Crystal & Symmetry & Case & experimental value & Method & Remark & Average volume per atom [A^3/atom] \\
\hline
RbVBr3 & P63/mmc & +1.5% uniaxial strain along [1-100] & unstrained RbVBr3 (P63/mmc): volume 29.85 Å³/atom (diffraction) & r2SCAN & - & 31.3 \\
HfTiO$_{4}$ & Cmmm & - & - & HSE06 & - & 11.3 \\
Zr2MoC2 & P4/mbm & - & - & PET-OMAD-S (machine-learned potential) & - & 12.6 \\
CaAu4P2 & R-3m & - & - & PBEsol & - & 18.3 \\
Mg$_{2}$Hg$_{4}$Se$_{5}$S & P1 & - & - & r2SCAN & - & 27.8 \\
Fe$_{3}$Ge & Fm$\bar{3}$m & uniaxial strain ε = +1.5% along [111] & unstrained Fe3Ge (P63/mmc): volume 12.21 Å³/atom (diffraction) & MACE-MPA-0 (machine-learned potential) & - & 12.1 \\
NbPt3S3Se5 & P3m1 & +2.25% uniaxial strain along [0001] & - & r²SCAN+D3(BJ) & - & 21.1 \\
In4GaAlAs6 & Cm & - & - & r2SCAN & - & 26.5 \\
C$_{2}$N$_{2}$Se$_{2}$ & P2$_{1}$2$_{1}$2$_{1}$ & - & volume 21.17 Å³/atom (125 K, diffraction) & PET-OMat-S+D3(BJ) (machine-learned potential) & - & 20.3 \\
CaGaAlSe$_{3}$Te & P1 & - & - & N12 & - & 28.5 \\
RhRu6 & R-3m & - & - & r²SCAN+rVV10 & - & 13.5 \\
Y2Ni2O7 & Fd-3m & - & - & LDA+U & - & 10.2 \\
Sc$_{2}$Cu$_{2}$Ga & P4/mbm & - & - & r2SCAN & - & 16.8 \\
V$_{2}$Pd & Cmmm & - & - & BEEF-vdW & - & 14.2 \\
Mo$_{4}$V & I4/m & - & - & PBEsol & - & 14.8 \\
Sr$_{2}$Zn$_{7}$Al & P$\bar{4}$m2 & - & - & LDA & - & 18.7 \\
Ga$_{3}$In$_{3}$P$_{2}$Sb$_{4}$ & Cm & -1.5% (001) biaxial strain & - & PET-OMat-S (machine-learned potential) & - & 29.1 \\
PbSnO$_{3}$ & I4/mcm & - & PbSnO3 (Fd-3m): volume 15.39 Å³/atom (diffraction) & HSE06 & - & 13.4 \\
Sr2AlNbO6 & Fm-3m & - & - & PET-OMat-S (machine-learned potential) & - & 12.2 \\
C$_{5}$H$_{4}$N$_{2}$O$_{3}$Se$_{2}$ & P$\bar{1}$ & under 6 GPa & - & HSE06+D3 & - & 9.7 \\
Cu$_{3}$AsS$_{4}$ & P$\bar{4}$3m & uniaxial strain ε = +1% along [001] & unstrained Cu3AsS4 (Pmn21): volume 18.46 Å³/atom (diffraction) & MACE-MPA-0 (machine-learned potential) & - & 18.7 \\
Sc$_{8}$Fe$_{3}$RuPd$_{4}$ & I4/mmm & under 3 GPa & - & r2SCAN & - & 16.2 \\
Sc$_{2}$Pb$_{3}$Ge & Pm & - & - & PBEsol & doubtful: it relaxed to a cell whose proportions differ from the given one's by over 8% & 23.3 \\
Rb$_{2}$MoOCl$_{5}$ & I4mm & - & - & r2SCAN & - & 27.3 \\